Computed values

compound & space group & system & method & remark & result & experiment \\
\hline
niobium vanadium silicide (Nb4V2Si5) & Ibam & (101) facet & r2SCAN meta-GGA & - & workfunction 4.14 eV & - \\
indium aluminum oxide (InAlO3) & P6_3/mmc & temperature: 300, mass of: Al, mass: 69.7 & Boltzmann equation in r2SCAN, with Al's mass set to 69.7 & - & relative coherence contribution to the lattice thermal conductivity at room temperature (BTE, r2SCAN, one element's mass changed) 1.00 %; four-phonon contribution to the total scattering rate of heat-carrying phonons at room temperature with one element's mass modified (BTE, r2SCAN) 2.9 %; phonon mean free path at 50% cumulative lattice thermal conductivity at room temperature (BTE, r2SCAN, one element's mass changed) 140.8 nm; BTE-calculated LTC along the a axis at room temperature using r2SCAN with one element assigned a different mass 32.13 W/m·K; b-axis lattice thermal conductivity at room temperature (BTE, r2SCAN) with the atomic mass of one element changed 32.13 W/m·K; c-axis lattice thermal conductivity at room temperature from the Boltzmann transport equation in r2SCAN with the atomic mass of one element altered 28.81 W/m·K & - \\
orthorhombic CaF2 & - & - & Boltzmann equation in r2SCAN & - & coherence fraction κC/(κP + κC) at room temperature from r2SCAN BTE calculations 23.36 %; maximum-to-minimum directional phonon thermal conductivity ratio at room temperature from the r²SCAN functional 1.07; κ_lat along the lowest-conductivity axis (T = 300 K, r²SCAN) 2.72 W/m·K; mean relative phonon linewidth at room temperature (r2SCAN) 4.6 %; orientation-averaged phonon thermal conductivity at room temperature from r²SCAN Boltzmann transport calculations 2.83 W/m·K & CaF2 (Fm-3m): thermal conductivity = 10 W/(m K) (295 K) \\
Cr2AlC MAX phase & P63/mmc & - & r2SCAN, quasi-harmonic to first order & - & mean linear thermal expansion coefficient at room temperature from r2SCAN 9.3 ppm/K; mean αL (r²SCAN, 300–1000 K) 11.11 ppm/K; r2SCAN Grüneisen parameter γ at room temperature 1.51; (∂P/∂T)_V at room temperature (r2SCAN) 4.36 MPa/K & linear thermal expansion coefficient = 12.8 10⁻⁶/K (211 MAX phase, polycrystal, dilatometry) \\
Sc6RhTe2 & P-62m & - & r2SCAN meta-GGA & - & width of the spectral range with hyperbolic behavior 0.00 eV; C* (CIE L*C*h) 10; CIELAB L* 71.9; CIE a* 7; CIE 1976 colour parameter b* 7; minimum ħω_p over polarizations 1.48 eV & - \\
TiSCl & Pmmn & - & r2SCAN+rVV10 & - & rigidity modulus 27 GPa; Young's modulus of elasticity 64 GPa & - \\
magnesium zinc arsenide (MgZn2As2) & P-3m1 & - & HSE06 hybrid DFT & - & volume 19.2 Å3/atom & - \\
titanium vanadium phosphide (TiVP) & Pnma & (210) facet & r2SCAN meta-GGA & - & specific surface energy 2.15 J m⁻² & - \\
tungsten molybdenum boride (WMoB) & Fmmm & (131) facet & r2SCAN meta-GGA & - & workfunction 4.74 eV & - \\
SrCu4Si & Cmmm & - & r2SCAN meta-GGA & - & density ρ 6.52 g/cc; decomposition energy (negative if stable) 47 meV/atom; cohesive energy per atom 3.84 eV atom⁻¹; N(EF) 0.42 per eV per atom & - \\
ordered Mg0.75Zn0.25S & P-43m & - & r2SCAN meta-GGA & - & density ρ 2.54 g/cc; decomposition energy (negative if stable) 32 meV/atom; cohesive energy per atom 3.76 eV atom⁻¹ & - \\
orthorhombic MoCaO3 & - & - & r2SCAN+U & - & wavenumber of the softest optical phonon 101 cm⁻¹ & - \\
cobalt vanadium selenide (CoV2Se4) & C2/m & - & r2SCAN meta-GGA & the magnetic order is undecided & maximum atomic magnetic moment μ_max 2.27 μ_B; Js 0.00 T; energy of the lowest non-ferromagnetic order relative to the ferromagnetic state -11 meV per magnetic atom & - \\
K2Mn3H4P4O12 & R-3m & - & r2SCAN+U & - & rigidity modulus 29 GPa; Young's modulus of elasticity 77 GPa & - \\
rock-salt ScS & - & - & linear response in r2SCAN & - & electron-phonon interaction constant λ 0.87 & electron–phonon coupling constant = 0.61 (rocksalt, ceramic, by McMillan's formula, specific heat with McMillan formula) \\
Sc2MgGa2 intermetallic & P4/mbm & - & r2SCAN meta-GGA & - & compression modulus 76 GPa & - \\